| Compound | Symmetry | Functional | Remark | Volume per atom [A^3/atom] | experiment |
|---|---|---|---|---|---|
| monoclinic Ge₂TeSe | Pm | PET-OMAD-S (machine-learned potential) | - | 24.7 | - |
| gamma′-Cu₃Al | - | DFT (PBE) | - | 12.5 | - |
| trigonal MnTiAsSb | P3m1 | MACE-MPA-0 (machine-learned potential) | - | 18.9 | - |
| Be2GaTi3 | P-3m1 | DFT (PBEsol) | - | 13.4 | - |
| triclinic TaNb₂WO₈ | P1̄ | DFT (PBE) | - | 11.8 | - |
| Nb2W2S5Te3 | Cm | PBE+D3(BJ) | - | 20.4 | - |
| trigonal Ni₂In₃ | P3̄m1 | PET-OMAD-S (machine-learned potential) | - | 17.4 | volume 17.65 Å³/atom (diffraction) |
| SiGe5N8 | Pm | PET-OMat-S (machine-learned potential) | - | 12.3 | - |
| SnGe3 | R3m | DFT-LDA | - | 25.6 | - |
| monoclinic Co₅Cu | Cm | EAM (force field) | - | 11.2 | - |
| Hg4SeTe2S | Pm | Stillinger-Weber (force field) | - | 29.9 | - |
| triclinic Mg₂La₁₂InPb | P1 | PW91 | - | 34.1 | - |
| tetragonal cesium hydrogen fluoride | - | DFT (PBEsol) | - | 17.9 | - |
| orthorhombic Na₂CuO₂ | Immm | RPBE | doubtful | 14.2 | - |
| monoclinic Ni₂GeSi | P2₁ | DFT (PBEsol) | - | 11.9 | - |
| Ti4PdPt3Sn4 | P-43m | DFT (r2SCAN) | - | 19.8 | - |